Simulation summary

At the PBEsol+D3 level, C3H20N4O10 [Fmm2] shows a theoretical band gap Eg of 5.12 eV.
According to vdW-DF-cx, LaNiO2 [P4/mmm] has a theoretical band gap Eg of 0.00 eV.
At the DFT (LDA) level, Br [Cmce] shows a theoretical band gap Eg of 0.78 eV.
According to r²SCAN+rVV10, C26H10N4 [P-1] (P = 2 GPa) has a theoretical band gap Eg of 0.51 eV.
According to DFT (r2SCAN), Fr2KAlCl6 [Fm-3m] has a theoretical band gap Eg of 5.36 eV.
At the r²SCAN+D3(BJ)-ATM+SOC level, NbGe2 [I4/mmm] ((001) plane strained biaxially by -1.5%) shows a theoretical band gap Eg of 0.00 eV. Experimentally, unstrained NbGe2 (CrSi2 type, P6222) has a band gap of 0 eV (metallic, no gap).
At the GW (G₀W₀@PBE) level, Hf3ZrO8 [P-4m2] (-3% biaxial strain in the (001) plane) shows a theoretical band gap Eg of 6.13 eV.
According to rVV10, C10H10F6IN2P [C2/m] (ε_biax = -1.5% in the (100) plane, all other strains zero) has a theoretical band gap Eg of 3.38 eV.
According to r²SCAN0, AuGa3As2Se2 [P-4m2] has a theoretical band gap Eg of 1.34 eV.
According to GLLB-SC, Se2S [P21] (-2.4% biaxial strain in the (001) plane) has a theoretical band gap Eg of 2.66 eV.
According to rMS-RPBEl, AlMo4W2Ti [R3m] (R3m ordering, 50% unlike pairs) has a theoretical band gap Eg of 0.00 eV.
At the HSE06@PBE level, HgBr2 [Cmc21] (at 4.5 GPa) shows a theoretical band gap Eg of 2.61 eV. When HgBr2 (Cmc21) at ambient pressure is measured, the band gap is 3.6 eV (diffuse reflectance).
According to hybrid DFT (HSE06), PtAg2Sr2O2Se2 [I4/mmm] (remark: doubtful) has a theoretical band gap Eg of 0.55 eV.
According to MN12-SX, Ca2Sr2Sb2Se [I4/mmm] has a theoretical band gap Eg of 1.43 eV.
At the MN12-SX level, CTe2 [P42/mnm] (at 2 GPa) shows a theoretical band gap Eg of 0.67 eV.
At the LAK level, Al6PSb5 [Pmmm] (P = 4.5 GPa) shows a theoretical band gap Eg of 0.00 eV.
At the HSE12 level, As3N5 [C2/c] (P = 10 GPa) (remark: doubtful: the cell's symmetry or starting geometry may have kept it from a lower structure) shows a theoretical band gap Eg of 3.30 eV.
According to hybrid DFT (HSE06), Sn4Zn2Se5Te [P3m1] has a theoretical band gap Eg of 0.00 eV.
At the r²SCAN0 level, SnGeSe2 [P21/c] shows a theoretical band gap Eg of 2.09 eV.
According to OFR2, TaSe2 [R-3m] ((0001) plane strained biaxially by -1.6%) has a theoretical band gap Eg of 0.00 eV. As measured, unstrained TaSe2 (P63/mmc) has a band gap of 0 eV (a metal, no gap).
According to hybrid DFT (HSE06), Ge2PbS3 [P-3m1] has a theoretical band gap Eg of 0.28 eV.
According to HSEsol, GaHg2AgS2Se2 [Cm] (at the lattice parameters of AgCd2GaS2Se2) has a theoretical band gap Eg of 0.55 eV.
According to LDA (VWN), Sc2TiCu [P4/mmm] (-1.5% uniaxial strain along [001]) has a theoretical band gap Eg of 0.00 eV.
At the DFT-PBEsol level, Pd6SbTe2 [I4mm] ((001) plane strained biaxially by -0.5%) shows a theoretical band gap Eg of 0.00 eV.
At the DFT (r2SCAN) level, BaZrO3 [I4/mcm] shows a theoretical band gap Eg of 3.73 eV. As measured, BaZrO3 (cubic perovskite, Pm-3m) has a band gap of 4.74 eV (UV-visible transmittance).
According to hybrid DFT (HSE06), La5Sc3Sb8 [R-3m] has a theoretical band gap Eg of 0.00 eV.
According to DFT (LDA), Ni3Mn3Fe [R3m] (+1.6% axial strain in the [0001] direction) has a theoretical band gap Eg of 0.00 eV.
According to MN12-SX, K3AsS4 [I-43m] (at the lattice parameters of Rb3AsS4) has a theoretical band gap Eg of 3.00 eV.
At the hybrid DFT (HSE06) level, VMo8 [I4/mmm] (+0.8% biaxial strain in the (001) plane) shows a theoretical band gap Eg of 0.00 eV.
At the HSE06+D3 level, CaPS3 [R-3] shows a theoretical band gap Eg of 3.90 eV.
At the HSE06+SOC level, Co2Ga2Se5 [P-3m1] shows a theoretical band gap Eg of 0.00 eV.
At the DFT (LDA) level, Ga8CoLa2 [P4/mmm] shows a theoretical band gap Eg of 0.00 eV.